Compound; Symmetry; Case; Method; Remark; Result; observed
Sb2S2Se; R-3m, rhombohedral; under 1.5 GPa; HSE12; -; calculated band gap 0.84 eV; Sb2S2Se (alloy, Pnma): band gap 1.42 eV (film, optical transmission)
Al2Sc3N5; C2/m, monoclinic; -; PET-MAD-S 1.6 (machine-learned potential); -; formation energy -1.84 eV per atom; -
Be4SO3; Amm2, orthorhombic; -; MACE-MPA-0 (machine-learned potential); -; volume 8.9 Å³ per atom; -
Ag3AlGa2O6; C2/m; -; GGA-PBEsol; doubtful; hole mass (harmonic mean over directions) 0.687 m_e; -
ZnS; P3m1, trigonal; under biaxial strain of -0.5% in the (10-10) plane; DFT-LDA; -; volume 18.6 Å³ per atom; unstrained ZnS (4-layer polytype, P63mc): volume 19.81 Å³/atom (diffraction)
Nb4CN; Cmmm, orthorhombic; -; HSE; -; calculated band gap 0.00 eV; -
AsS2; C2/m, monoclinic; -; r2SCAN+D3(BJ); -; "density 3.430 g/cm³; mean distance to the nearest neighbour 2.180 Å; lattice constant a 14.19 Å; lattice constant b 3.686 Å; lattice constant c 5.476 Å; β of the conventional cell 110.0 °"; -
ZrTiAg; P4/mmm, tetragonal; -; r2SCAN+SOC; -; formation energy -0.06 eV per atom; -